Computed values

Formula, Space group, Method, Maximum atomic magnetic moment μ_max [μB], Magnetization [T], Energy advantage of parallel spin alignment over the best alternative arrangement [meV per magnetic atom], measured
MnO2, P42/m, r²SCAN, 2.57, 0.00, -28, "MnO2 (rutile, P42/mnm): ordered moment 2.34 μB (for Mn, neutron scattering)"
ScCrS3, R-3, r2SCAN+rVV10, 2.74, 0.37, 2, -
Ba2FeO3, P21/c, HSE06, 3.21, 0.00, -5, -
Cs2CuMoF6, Fm-3m, r2SCAN+U, 1.78, 0.00, -1, -